Ni₄FeO₅ [I4/m] was studied in r2SCAN+U, where its cell volume per atom equals 9 A^3/atom.
Within r²SCAN, Sr₃CuNbN₄ [P1̄] (non-spin-polarized) is found to have a cell volume per atom of 19 A^3/atom.
Within r²SCAN, ordered Mg₀.₂₅Zn₀.₇₅S [C2] is found to have a cell volume per atom of 18 A^3/atom.
Within r²SCAN, bismuth trioxide (Bi₂O₃) [P6₃] is found to have a cell volume per atom of 22 A^3/atom. When Bi2O3 (P-421c) is measured, the volume is 16.91 Å³/atom (diffraction).
Within r²SCAN, Rb₆Ti₇Te₁₄ [R3̄] is found to have a cell volume per atom of 32 A^3/atom.
Within r2SCAN+rVV10, SnCF₈ [P4̄2₁m] is found to have a cell volume per atom of 13 A^3/atom.
Zn₃InBi₃ [P3] was studied in r2SCAN+rVV10, where its cell volume per atom equals 27 A^3/atom.
Sr₂YSnN₃ [P2₁/m] was studied in r²SCAN, where its cell volume per atom equals 19 A^3/atom.